At the PBE level, SnPtSb₂ [Immm] shows a formation energy from the elements of -0.3 eV per atom.
According to r2SCAN+rVV10, RuCrP₄ [P2/m] has a formation energy from the elements of -0.5 eV per atom.
According to r2SCAN+rVV10, NbHf₂O₆Br [Ama2] has a formation energy from the elements of -3.2 eV per atom.
At the r2SCAN level, CrMnCsSe₂ [I-4m2] shows a formation energy from the elements of -1.0 eV per atom.
According to r2SCANh, Li2BaSnS4 [I-42m] has a formation energy from the elements of -1.5 eV per atom.
At the r2SCAN+rVV10 level, Mn₄RbAsSe₃ [Amm2] shows a formation energy from the elements of -0.9 eV per atom.
According to r2SCAN, In₄Co₂Y₃ [P-6] has a formation energy from the elements of -0.4 eV per atom.
At the HSE06+D3 level, MgSrI₄ [P2/m] shows a formation energy from the elements of -1.5 eV per atom.
At the HSE06 level, BeSm₂B₂O₇ [P2₁2₁2₁] shows a formation energy from the elements of -3.1 eV per atom.
At the PBE level, VCoB3 [Cmcm] shows a formation energy from the elements of -0.3 eV per atom.
At the r2SCAN level, KPd2Ge2 [I4/mmm] shows a formation energy from the elements of -0.4 eV per atom.
According to r2SCAN+U, Mn₅Co₃O₁₂ [R3] has a formation energy from the elements of -1.8 eV per atom.
At the r2SCAN level, U₅C₂S₂ [R-3m] shows a formation energy from the elements of -0.8 eV per atom.
At the r2SCAN level, Ba2ZrReO6 [Fm-3m] shows a formation energy from the elements of -3.0 eV per atom.
According to r2SCAN+U, Mn2TcO4 [Imm2] has a formation energy from the elements of -1.9 eV per atom.
According to r2SCAN+rVV10, Au₂HgO₂ [P4₁2₁2] has a formation energy from the elements of -0.2 eV per atom.
According to r2SCAN+rVV10, ThCa₂I₆ [P3m1] has a formation energy from the elements of -1.6 eV per atom.
According to PBE, irarsite (IrAsS) [P2₁3] has a formation energy from the elements of -0.6 eV per atom.
According to PBE, SrSi₂ [P-3m1] has a formation energy from the elements of -0.4 eV per atom. In experiments on SrSi2 (I41/amd), the formation enthalpy is -120.9 kJ/mol, or -0.4177 eV/atom (298 K, Knudsen effusion mass spectrometry and weight loss).
At the r2SCAN+D4 level, SiI₃F₅ [Cm] shows a formation energy from the elements of -2.0 eV per atom.
At the r2SCAN level, Ca3B2N4 [Immm] (no spin) shows a formation energy from the elements of -1.3 eV per atom. In experiments on Ca3B2N4 (phase not stated), the formation enthalpy is -1062.1 kJ/mol (298 K, oxide melt solution calorimetry).
According to HSE06, chalcopyrite AgGaS2 [I-42d] has a formation energy from the elements of -0.6 eV per atom. In experiments on AgGaS2 (I-42d), the formation enthalpy is -302.8 kJ/mol (298 K, EMF).
According to r2SCAN+U, CoZnSi₂O₆ [C2/c] has a formation energy from the elements of -2.5 eV per atom.
According to r2SCAN, Ta₂EuKO₆ [Fm-3m] has a formation energy from the elements of -3.0 eV per atom.